formula	symmetry	case	lab value	method	remark	result
tetragonal As$_{2}$Ga$_{2}$InP	I-4m2	-	-	PBEsol	-	volume 23.5 Å³/atom
trigonal CMo$_{3}$N$_{3}$Ti	P3m1	-	-	PET-OMAD-S (machine-learned potential)	-	elastic constant C44 172.4 GPa; Poisson's ratio (Hill average) 0.255
orthorhombic Pd$_{3}$Ti$_{2}$	Cmcm	-	-	r2SCAN	-	density of states within about 0.2 eV of the Fermi level 0.682 states/eV per atom
Ga2AlAs3	Imm2	-	-	HSE06@PBE	-	computed smallest direct gap 1.697 eV
triclinic Al$_{3}$InZn	P-1	-	-	PBEsol	doubtful: the cell and its end members may not have kept one structure	energy of mixing from Zn2Al3 and In2Al3 in the C2/m structure 40.43 meV/atom
rhombohedral ordered In$_{0.2}$Ga$_{0.4}$Al$_{0.4}$As(11-20)	R3m	4.1 Å slab	-	PBE	doubtful: it includes the strain energy of another functional's geometry	surface energy 0.44 J/m2
orthorhombic AsMg$_{6}$Sn	Amm2	neutral Mg vacancy defect (next to 2 As and 10 Mg), relative to the pure elements, supercell of 32 atoms	-	LAK	doubtful: it includes the strain energy of another functional's geometry	formation energy 0.15 eV
tetragonal ordered In$_{0.5}$Ga$_{0.5}$N	P-4m2	-	-	r2SCAN	-	shear modulus (Hill average) 77.22 GPa; Young's modulus (Hill average) 200.3 GPa; energy of mixing from InN and GaN in the F-43m structure 51.95 meV/atom; Poisson's ratio (Hill average) 0.297; longitudinal speed of sound in a polycrystal 6.366 km/s; transverse speed of sound in a polycrystal 3.420 km/s
Mo2SSeTe2	P3m1	Fe substituting for Mo (next to 6 Te), 1 in 8	-	rev-vdW-DF2	-	substitution energy 1.40 eV
orthorhombic AsGaIn$_{2}$Sb$_{2}$(010)	Imm2	11.4 Å slab	-	PET-MAD-S 1.6 (machine-learned potential)	-	surface energy 0.34 J/m2
monoclinic ordered YSc$_{0.5}$Al$_{0.5}$Ga$_{2}$N$_{4}$	C2/m	-	-	rev-vdW-DF2	-	hole mass (harmonic mean over directions) 0.591 m_e
TaV2W3	Cmmm	(010) surface, 4.4 Å film	-	LDA	-	surface energy 3.22 J/m2
tetragonal lanthanum aluminate(100)	I4/mcm	10.8 Å slab	-	LDA	doubtful: it includes the strain energy of another functional's geometry	surface energy 1.65 J/m2
rock salt titanium nitride(110)	-	5.9 Å slab	-	LDA	-	surface energy 3.30 J/m2
GaBAsSb	R3m	-	-	PET-MAD-S 1.6 (machine-learned potential)	-	elastic constant C44 50.27 GPa; Poisson's ratio (Hill average) 0.210; Vickers hardness (empirical estimate) 8.796 GPa; longitudinal speed of sound in a polycrystal 5.295 km/s; transverse speed of sound in a polycrystal 3.209 km/s; elastic Debye temperature 386.8 K
hexagonal Co$_{3}$Ru	P6$_{3}$/mmc	-	-	SevenNet-0 (machine-learned potential)	-	volume 11.5 Å³/atom
NaLi3H4	Pm-3m	-	-	vdW-DF-cx	-	formation energy -0.39 eV/atom
monoclinic ordered Si$_{0.5}$Ge$_{2.5}$N$_{4}$	Pm	neutral Ge vacancy defect (site 3 of 5), relative to the pure elements, supercell of 28 atoms	-	PBEsol	-	formation energy 9.42 eV
rhombohedral GaInSe$_{3}$	R3m	two-dimensional structure, 1 monolayer	-	LDA	doubtful	ionization energy 6.31 eV
tetragonal zirconia(101)	-	8.8 Å slab	-	r2SCAN	-	mean distance to the nearest neighbour 2.065 Å; distance between the film's outermost nuclei 7.563 Å; shortest distance between two atoms 2.030 Å
TiWN2	Pmm2	neutral W vacancy, 32-atom cell, from the pure elements	-	PBEsol	-	formation energy 2.44 eV
trigonal AuCuGe$_{2}$(10-10)	P-3m1	6.9 Å slab	-	PBE	doubtful	density of states within about 0.2 eV of the Fermi level 0.320 states/eV per atom
zinc blende tin carbide(110)	-	5.3 Å thick hydrogen-passivated film	-	PBE+D3(BJ)	-	computed band gap 2.37 eV
2H-tungsten disulfide	-	two-dimensional structure, 5 monolayers	WS2 (R3m): ionisation energy = 5.74 eV (film, 1 layer)	rev-vdW-DF2	-	ionization energy 5.38 eV